DD-r2SCANH with spin-orbit coupling gives HfZrSe2S2 (P3m1) a computed bandgap of 1.33 eV. HSE06 gives RbPbSb (P63mc) a computed bandgap of 0.64 eV. HSE06 gives Cs2TlAsCl6 (Fm-3m) a computed bandgap of 1.82 eV. HSEsol predicts that LiBaBr3 (Cmcm) has a computed bandgap of 4.99 eV. r2SCAN+rVV10 predicts that GaCr2VO6 (R3) has a computed bandgap of 0.89 eV. Experimentally, BaHgSe2 (Pmc21) has a band gap of 1.56 eV (optical diffuse reflectance spectroscopy). r2SCAN+rVV10 predicts that BaHgSe2 (I4/mcm) has a computed bandgap of 1.88 eV. r²SCAN gives Ni5Ga3 (Pbam) (no spin) a computed bandgap of 0.00 eV. HSE06 gives RbAg2PO4 (I-42m) a computed bandgap of 2.71 eV. As measured, TlSbSe2 (monoclinic, P21) has a band gap of 0.82 eV (single crystal). r²SCAN predicts that TlSbSe2 (P21/c) has a computed bandgap of 1.15 eV. r²SCAN predicts that TmMgAg2Zn2 (C2221) (remark: 4f levels left out) has a computed bandgap of 0.00 eV. PBE gives YScN2 (R-3m) a computed bandgap of 0.05 eV. HSE06 gives CaTa2O4 (Pmc21) a computed bandgap of 2.11 eV. HSE06 gives K4PtH2 (R-3m) a computed bandgap of 2.61 eV. Experimentally, La2ZnTiO6 (P21/c) has a band gap of 3.9 eV (powder, diffuse reflectance). r²SCAN gives La2ZnTiO6 (R-3) a computed bandgap of 3.45 eV. r²SCAN predicts that TeSe3O8 (Pm) has a computed bandgap of 3.91 eV. r²SCAN gives TiCuSi (P-62m) a computed bandgap of 0.00 eV.